Computed values

We ran optB88-vdW on orthorhombic NaScSe₂O₆ (space group Pnma) and found that its length of lattice vector a is 12.708 angstrom, its b-axis length is 5.544 angstrom and its cell length c is 8.181 angstrom. When NaScSe2O6 (Pnma) is measured, a = 12.807, b = 5.465, c = 8.141 Å (298 K, diffraction, on the paper's own axes).
We ran r2SCAN+rVV10 on trigonal Rb₃Sb₂Br₉ (space group P-3m1) and found that its length of lattice vector a is 7.736 angstrom and its cell length c is 9.597 angstrom. When it is measured, a = 7.939, c = 9.718 Å (diffraction).
We ran DFT-HSE06 on A15 GaV₃ (space group Pm-3n) and found that its length of lattice vector a is 4.895 angstrom. Experimentally, GaV3 (Pm-3n) has a = 4.816 Å (A15).
When Cr3C2 (space group Pnma) is calculated with DFT-PBEsol, the length of lattice vector a is 5.425 angstrom, the b-axis length is 2.762 angstrom and the cell length c is 11.356 angstrom. Measurements on it find a = 5.533, b = 2.829, c = 11.472 Å (diffraction, on the paper's own axes).
We ran rVV10 on enargite-type Cu₃PS₄ and found that its length of lattice vector a is 7.327 angstrom, its b-axis length is 6.386 angstrom and its cell length c is 6.129 angstrom. In experiments on it, a = 7.289, b = 6.334, c = 6.083 Å (single crystal, 296 K, single-crystal XRD, on the paper's own axes).
When antifluorite Li₂Te is calculated with B3LYP, the length of lattice vector a is 6.560 angstrom. Experiment gives it a = 6.517 Å (antifluorite).
We ran DFT-PBE on NaCl-type RbI and found that its length of lattice vector a is 7.488 angstrom. As measured, it has a = 7.34 Å (rock-salt, 298 K, powder X-ray diffraction).
When cubic BiPdGd (space group F-43m) is calculated with vdW-DF-cx, the length of lattice vector a is 6.680 angstrom. Experiment gives it a = 6.68 Å (single crystal, XRD on crystal facets).
When orthorhombic SnCu₂Tl₂S₄ (space group Ibam) is calculated with vdW-DF2 (remark: it relaxed far from the starting structure), the length of lattice vector a is 6.050 angstrom, the b-axis length is 11.806 angstrom and the cell length c is 13.706 angstrom. In the lab, SnCu2Tl2S4 (Ibam) shows a = 5.379, b = 11.268, c = 13.413 Å (175 K, diffraction, on the paper's own axes).
We ran revPBE+D3 on CaI2 (space group P-3m1) and found that its length of lattice vector a is 4.417 angstrom and its cell length c is 6.856 angstrom. As measured, it has a = 4.48 Å (CdI2 type).
We ran SCAN on orthorhombic Cr₃B₄ (space group Immm) and found that its length of lattice vector a is 2.903 angstrom, its b-axis length is 3.076 angstrom and its cell length c is 12.812 angstrom. Measurements on it find a = 2.949, b = 2.992 Å (powder, X-ray diffraction, on the paper's own axes).
We ran optB88-vdW on cubic SnVFe₂ (space group Fm-3m) and found that its length of lattice vector a is 6.002 angstrom. In experiments on SnVFe2 (Fm-3m), a = 5.959 Å (diffraction).
When cubic Cd₄As₂I₃ (space group Pa-3) is calculated with SCAN, the length of lattice vector a is 13.091 angstrom. Experimentally, it has a = 12.993 Å (diffraction).
We ran DFT-r2SCAN on NbNi3 (space group Pmmn) and found that its length of lattice vector a is 4.222 angstrom, its b-axis length is 5.068 angstrom and its cell length c is 4.516 angstrom. In experiments on NbNi3 (Pmmn), a = 4.25, b = 5.11, c = 4.54 Å (diffraction, on the paper's own axes).
When marcasite-type OsSb₂ is calculated with BLYP, the length of lattice vector a is 6.088 angstrom, the b-axis length is 6.880 angstrom and the cell length c is 3.367 angstrom. As measured, it has a = 5.938, b = 6.696, c = 3.204 Å (298 K, diffraction, on the paper's own axes).
When hexagonal AuYGe (space group P6₃mc) is calculated with HSE06+D3, the length of lattice vector a is 4.387 angstrom and the cell length c is 7.113 angstrom. In the lab, it shows a = 4.406, c = 7.301 Å (single crystal, 295 K, single-crystal X-ray diffraction).